DFT results

monoclinic As1 Bi3 O6 (C2/c, #15) / HSE06 / calculated E_g (direct): 3.03 eV
MnP-type NiSi (Pnma), (011) surface / r2SCAN (remark: on (011), S nearest to Si, H to Ni) / dissociation barrier of adsorbed H₂S (r2SCAN): 0.02 eV / r2SCAN TS energy for H₂S dissociation relative to the gas-phase molecule and clean surface: -0.33 eV
CaSiN2 (Pbca) / PBEsol ΔSCF, scaled to measurement / estimated E_abs (Ce³⁺, lowest 4f→5d): 2.60 eV
Cu2BeGeSe4 (I-42m) / r²SCAN+rVV10 / ρ_calc: 5.43 g/cc / E_hull (compound itself excluded from the hull): 35 meV/atom / E_coh: 3.80 eV per atom / DOS at E_F: 0.01 per eV per atom